First-principles data

Calculations on SrLi4N2 (space group I41/amd) with DFT-PBE (remark: doubtful: it includes the strain energy of another functional's geometry) yield a ΔH_f of -0.46 eV/atom.
Calculations on FePbO2 (space group P4/mmm) with PET-OMat-S (machine-learned potential) yield an arithmetic mean of the Voigt and Reuss shear moduli of 30.98 GPa, a Hill Young's modulus E_H of 84.30 GPa, a C11 of 142.9 GPa, a C12 of 79.65 GPa, a C13 of 76.30 GPa and a C33 of 157.2 GPa.
With HSE06@PBE, we obtain for Hf3SiO8 (space group C2/m) (-1% biaxial strain in the (010) plane) a calculated smallest valence-to-conduction band gap at the same k-point of 4.546 eV.
With DFT-PBEsol, we obtain for Pr2O3 (dipraseodymium trioxide) (space group P-3m1) (+1.5% [1-100] uniaxial strain) a magnetic moment of 0.80 Bohr magnetons per atom.
Calculations on MoCrN2 (space group P-3m1) with AM05 yield a mean atomic volume of 8.8 Å3/atom.
With WC, we obtain for NiPtFe2 (space group P2/m) (-1.5% [010] uniaxial strain) a magnetic moment of 1.62 Bohr magnetons per atom.
With DFT-PBEsol, we obtain for CoIrGe (space group P63/mmc) (at 3 GPa) a lattice parameter along the a axis of 4.021 Å, a lattice parameter c of 5.345 Å, a calculated density of 14.37 g/cc, a ⟨d_NN⟩ of 2.439 Å, a shortest Co–neighbor distance in the first coordination shell of 2.322 Å and a longest Co bond length in the first coordination shell of 2.322 Å.
With DFT-PBEsol, we obtain for CoRe6Mo (space group P-6m2) a mean atomic volume of 14.1 Å3/atom.
Calculations on Co9NbTa2 (space group P4/mmm) (-1.5% [110] uniaxial strain) with DFT-PBE yield a calculated energy gap of 0.00 eV.
With DFT-PBEsol, we obtain for Ga2AlN3 (space group Cm) a lattice parameter along the a axis of 16.40 Å, a lattice parameter b of 3.158 Å, a lattice parameter c of 5.126 Å, a calculated density of 5.215 g/cc, a ⟨d_NN⟩ of 1.915 Å and a conventional unit-cell parameter β of 90.03 deg.
With DFT-r2SCAN, we obtain for ordered Ge0.5Sn2.5N4 (space group F-43m) (-3% [001] uniaxial strain) a mean atomic volume of 12.5 Å3/atom.
Calculations on InBr (indium monobromide) (space group Cmcm) with DFT-r2SCAN yield a mean atomic volume of 32.6 Å3/atom. In experiments on it, the volume is 32.67 Å³/atom (diffraction).
Calculations on Tl6SiGeF14 (space group Cmmm) with DFT-PBEsol yield an electron effective mass of 0.48 mₑ.
With WC, we obtain for PtCoMn2 (space group P4/mmm) a DOS near E_F (about ±0.2 eV) of 0.527 states/eV per atom, a mean Fermi velocity ⟨v_F⟩ of 3.437 10⁵ m/s, a spin polarisation in the vicinity of the Fermi level of 73.75 % and a max. atomic spin moment m_s of 3.369 μ_B.
Calculations on ordered In0.8Al0.2Sb (space group R3m) with MACE-MPA-0 (machine-learned potential) (remark: without LO-TO splitting) yield a highest phonon wavenumber at q = 0 (without LO–TO splitting) of 284 cm^-1.
Calculations on TaSiAs (space group P4/nmm) with PET-OMAD-S (machine-learned potential) yield a lowest q = 0 optical phonon frequency ν_opt (minus sign if imaginary) of 103.5 cm^-1.
With r²SCAN0, we obtain for Na2GeO3 (space group Cmc21) a calculated energy gap of 5.99 eV.
Calculations on Zr2BiNaO6 (space group P4/mmm) with DFT-PBEsol yield an electron effective mass of 0.41 mₑ.
Calculations on half-Heusler PtTiGe (space group F-43m) (biaxial ε_∥ = +1%, (111) plane) with DFT-r2SCAN yield a mean atomic volume of 17.7 Å3/atom.
With PET-OMat-S (machine-learned potential), we obtain for CuScSe2 (space group I-42d) (remark: without LO-TO splitting) a highest phonon wavenumber at q = 0 (without LO–TO splitting) of 272 cm^-1.
Calculations on SnTiSrPbO6 (space group P4/mmm) with DFT-PBEsol yield a ΔH_f of -2.34 eV/atom.
With DFT-PBEsol, we obtain for NiCoGe2 (space group Pmc21) a mean atomic volume of 12.9 Å3/atom.
Calculations on AgIO3 (silver(I) iodate) (space group P63) with DFT-PBEsol yield a calculated density of 5.804 g/cc, a ⟨d_NN⟩ of 1.962 Å, a lattice parameter along the a axis of 5.829 Å, a lattice parameter c of 5.498 Å and a mean bond length between the Ag site and its 6 nearest neighbours of 2.452 Å. Experiment gives AgIO3 (orthorhombic, Pca21) a density of 5.89 g/cm³.
Calculations on Al3As2Sb (space group P3m1) with DFT-r2SCAN yield a lattice parameter along the a axis of 4.131 Å, a lattice parameter c of 10.14 Å, a calculated density of 3.905 g/cc, a ⟨d_NN⟩ of 2.492 Å, a shortest Al–neighbor distance in the first coordination shell of 2.461 Å and a longest Al bond length in the first coordination shell of 2.659 Å.